Simulation summary

Q: What does RPBE give for antiperovskite NiFe3N?
A: The net magnetization is 1.6 Bohr magnetons per atom.
As measured, it has a saturation moment per atom of 1.43 μB (powder).

Q: What does rev-vdW-DF2 give for VW3S5Se3 (P3m1) (+3% biaxial strain in the (0001) plane, other dimensions held)?
A: The near-Fermi-level density of states (DOS, window half-width ≈ 0.4 eV) is 0.185 states/eV per atom, the DOS spin polarization near E_F is -22.59 %, the maximum spin magnetic moment on a single atom is 0.757 Bohr magnetons, the strain energy is 24.91 meV atom⁻¹ and the mean in-plane normal stress in the tension-positive convention is 6.798 GPa.

Q: What does PBE+D3 give for InPbLi2 (P4/mmm)?
A: The ΔH_f is -0.3 eV/atom.

Task: estimate the SevenNet-l3i5 (machine-learned potential) result for VTaC2 (P-6m2).
Answer: volume per atom 12 A^3/atom

Q: What does Tersoff (force field) give for GeSi5 (P3m1)?
A: The volume per atom is 20 A^3/atom.

Q: What does GLLB-SC give for MoWSe4 (Pmma) (+2% biaxial strain in the (100) plane)?
A: The calculated direct band gap is 1.512 eV.
Experimentally, unstrained MoWSe4 (alloy, P63/mmc) has a smallest direct gap of 1.6 eV (80 K, reflectance).

Task: estimate the PBEsol result for MgZnO2 (R-3m).
Answer: volume per atom 10 A^3/atom

Task: estimate the HSE06@PBE result for AlAuCl4 (C2/m) (at 2 GPa).
Answer: calculated direct band gap 3.237 eV

Q: What does PW91 give for TiBa2SiO6 (Fm-3m) (remark: doubtful)?
A: The directionally averaged hole effective mass (harmonic mean) is 1.164 m_0.

Q: What does PBEsol give for SnPbF2Br2 (P4mm) (on the lattice of PbSnF2Cl2)?
A: The directionally averaged hole effective mass (harmonic mean) is 1.417 m_0.

Q: What does PBEsol0 give for SnGeSb4Te8 (Cm) (+2% uniaxial strain along [001], other dimensions held) (remark: doubtful: the step to a band edge, which was taken from another method's bands, may not hold here)?
A: The calculated band gap is 1.3 eV.

Task: estimate the LDA result for MoZrSe4 (P2/m) (remark: doubtful: it includes the strain energy of another functional's geometry).
Answer: ΔH_f -0.8 eV/atom

Q: What does r2SCAN+rVV10 give for Ga2PAs (Pmn21) (on the lattice of In2PAs)?
A: The calculated band gap is 0.0 eV.
In the lab, unstrained GaP0.5As0.5 (alloy, F-43m) shows a band gap of 2.05 eV.

Task: estimate the PBE+D3(BJ) result for W4S5Se3 (Cm) (Cm order with 45% unlike pairs).
Answer: volume per atom 18 A^3/atom

Q: What does PBEsol give for PtCu (Pm-3m)?
A: The ΔH_f is -0.1 eV/atom.

Task: estimate the PBE result for ThCr2Si2-type Ni2BaAs2.
Answer: DOS(E_F) 0.765 states/eV per atom

Task: estimate the rSCAN result for HgY (Pm-3m) (-2% biaxial strain in the (001) plane).
Answer: volume per atom 25 A^3/atom
Experimentally, unstrained HgY (Pm-3m) has a volume of 24.96 Å³/atom (diffraction).

Q: What does PET-OMat-S (machine-learned potential) give for RuPdSi2 (P2_1/m)?
A: The bulk modulus B_0 is 169 GPa.

Q: What does LDA give for TiCrCN (P4/mmm) (-2% uniaxial strain along [100]) (remark: not the ground state)?
A: The cell length c is 4.062 angstrom, the crystal density is 6.013 g/cc, the mean nearest-neighbor separation is 2.031 angstrom, the d_min(C–first shell) is 2.031 angstrom, the longest center-to-vertex distance in the C coordination polyhedron is 2.069 angstrom and the mean transverse normal strain is 0.522 %.

Task: estimate the MACE-MPA-0+D3(BJ) (machine-learned potential) result for KScHf2O6 (Amm2).
Answer: ΔH_f -3.3 eV/atom

Task: estimate the LDA result for cubic perovskite silver tantalate (-3% biaxial strain in the (001) plane, other dimensions held) (remark: without LO-TO splitting).
Answer: highest Γ-point phonon frequency 748 cm^-1

Q: What does MACE-MPA-0 (machine-learned potential) give for Zr2ScKO6 (Pmm2)?
A: The ΔH_f is -3.1 eV/atom.

Task: estimate the MACE-MPA-0 (machine-learned potential) result for Si4C3Ge (Cm) (-1.5% uniaxial strain along [100]).
Answer: volume per atom 13 A^3/atom

Task: estimate the GW (G0W0 from PBE) result for alpha-germanium monosulfide.
Answer: calculated band gap 1.4 eV
Experiment gives GeS (Pnma) a band gap of 1.8 eV (orthorhombic).